Computed values

Formula  Symmetry  Case  Method  Remark  Highest-frequency Γ mode without LO–TO splitting [1/cm]  measured
NaLi2BiBr6  R3  -  DFT-PBEsol  without LO-TO splitting  245  -
Hf3S  R-3c, no. 167  on the lattice of Ti3S  DFT-PBEsol  without LO-TO splitting  554  -
Ni5GaAs  P4/mmm, no. 123  -  SevenNet-l3i5 (machine-learned potential)  without LO-TO splitting  274  -
Ti2VSi3  Amm2  +1.6% biaxial strain in the (100) plane  DFT-r2SCAN  without LO-TO splitting  410  -
BaSr3Co2Pd2N2  Fmmm, no. 69  -0.5% biaxial strain in the (010) plane  PET-MAD-S 1.6 (machine-learned potential)  without LO-TO splitting  888  -
MgCd2WO6  R3, no. 146  at 2.5 GPa  DFT-r2SCAN  without LO-TO splitting  832  -
InAl3P4  Pmm2, no. 25  on the lattice of InAl3As4  DFT-r2SCAN  without LO-TO splitting  388  -
K2SnGeTe4  Fmm2, no. 42  -  MACE-MPA-0 (machine-learned potential)  without LO-TO splitting  176  -
CsCl-type RhAl  -  +1% biaxial strain in the (111) plane  DFT-r2SCAN  without LO-TO splitting  298  -
ThSe2Cl2  C2/m, no. 12  -1.5% biaxial strain in the (001) plane  HSE06+D3(BJ)  without LO-TO splitting  303  -
YLuCuO2  I4mm, no. 107  -  DFT-HSE06  without LO-TO splitting  549  -
alpha-cristobalite SiO2  -  -  DFT-PBEsol  without LO-TO splitting  1184  highest zone-centre phonon 1196 cm⁻¹ (powder, infrared spectroscopy)
HgZn3S2Se2  Pmm2, no. 25  -  DFT-PBEsol  without LO-TO splitting  302  -
Ta3NbW2  P4/mmm, no. 123  -  DFT-PBEsol  without LO-TO splitting  211  -
Cs2AlH5  P4/mmm, no. 123  -  DFT (LDA)  without LO-TO splitting  1484  -
Fe2Al3  P-3m1, no. 164  on the lattice of Fe2Ga3  DFT-HSE06  without LO-TO splitting  377  -
InAlGa2TeSe3  Cm, no. 8  +1.6% biaxial strain in the (100) plane, other dimensions held  rVV10  without LO-TO splitting  343  -
Ir2CoNi  I-4m2, no. 119  -  DFT-HSE06  doubtful: a missing or small moment may come from starting with too little spin, or none; without LO-TO splitting  266  -
Sr2N2Cl  C2/c, no. 15  -2% biaxial strain in the (001) plane  DFT-r2SCAN  without LO-TO splitting  1276  -
ε-Ti2N  P4_2/mnm, no. 136  -  DFT-r2SCAN  without LO-TO splitting  643  -
ScHfIrCu  F-43m, no. 216  -  MACE-MPA-0 (machine-learned potential)  without LO-TO splitting  214  -
ramsdellite TiO2  Pnma, no. 62  +2.4% biaxial strain in the (100) plane  DFT-PBEsol  without LO-TO splitting  814  unstrained TiO2 (rutile, P42/mnm): highest zone-centre phonon 826 cm⁻¹ (Raman)
Cs2HfF6  P-3m1  -  DFT-PBEsol  without LO-TO splitting  571  -
Rb2InSbTe4  P2/m, no. 10  on the lattice of Rb2YSbTe4  DFT-PBEsol  without LO-TO splitting  152  -
Na2AgBi  Cmcm  -  SevenNet-0 (machine-learned potential)  without LO-TO splitting  169  -
Mg2Zn2STe3  Pmm2, no. 25  -  r2SCAN+D4  without LO-TO splitting  345  -
Ga3AlAsSb2P  Pm  -  PET-OMAD-S (machine-learned potential)  without LO-TO splitting  397  -
BiZnAsO  R-3m, no. 166  -  SevenNet-0 (machine-learned potential)  without LO-TO splitting  347  -
Li2SrSe2  P-3m1, no. 164  -  DFT-PBEsol  without LO-TO splitting  353  -
SnSi2Ge3  I-4m2  -  GFN1-xTB (tight binding)  without LO-TO splitting  341  -
AgCu  P6_3/mmc, no. 194  on the lattice of SnCu  DFT-r2SCAN  without LO-TO splitting  202  -
MoRuIrO6  P3m1, no. 156  +0.5% biaxial strain in the (0001) plane  DFT-r2SCAN  without LO-TO splitting  620  -